Calculations on ordered Hf1.5Ti0.5O3 (Cmm2) with DFT-r2SCAN yield an energy of formation of -3.28 eV per atom. With DFT-r2SCAN, we obtain for BiFeBr4 (P4/nnc) an energy of formation of -0.70 eV per atom. With DFT-r2SCAN, we obtain for Ga5Hg4KS12 (P1) an energy of formation of -0.69 eV per atom. Calculations on B6Ba4N12Sr5 (P-43m) with DFT-r2SCAN yield an energy of formation of -1.25 eV per atom. With DFT-r2SCAN, we obtain for Au3Co2Ta3 (P2/m) an energy of formation of -0.03 eV per atom. With DFT-r2SCAN, we obtain for Ca3OZn (Pm-3m) an energy of formation of -1.33 eV per atom. With r²SCAN+rVV10, we obtain for KGd3O2NI3 (C2/m) an energy of formation of -2.45 eV per atom. With DFT-r2SCAN, we obtain for SrVSi2O6 (C2/c) an energy of formation of -3.00 eV per atom. Calculations on C2CaN2S2 (C2/c) with r²SCAN+rVV10 yield an energy of formation of -0.54 eV per atom. Calculations on Ca6Fe5Ge5O24 (I41/a) with r²SCAN+U yield an energy of formation of -2.38 eV per atom. With r²SCANh, we obtain for IrK7O24SmTa7 (P1) an energy of formation of -2.85 eV per atom. With DFT-r2SCAN, we obtain for C2HfW (P63/mmc) an energy of formation of -0.61 eV per atom. Calculations on Al4Ba (I4/mmm) with DFT-r2SCAN yield an energy of formation of -0.28 eV per atom. Experimentally, Al4Ba (I4/mmm) has a formation enthalpy of -28 kcal/mol (298 K). Calculations on FrSiON (Cmce) with r²SCAN+D4 yield an energy of formation of -1.65 eV per atom. With r²SCAN+rVV10, we obtain for Cd2Li6Se12Si3Zn (I-4) an energy of formation of -0.95 eV per atom. Calculations on PSc (F-43m) with HSE06+D3 yield an energy of formation of -1.06 eV per atom. When PSc (Fm-3m) is measured, the formation enthalpy is -343 kJ/mol (298 K, Knudsen effusion at 1767-2209 K).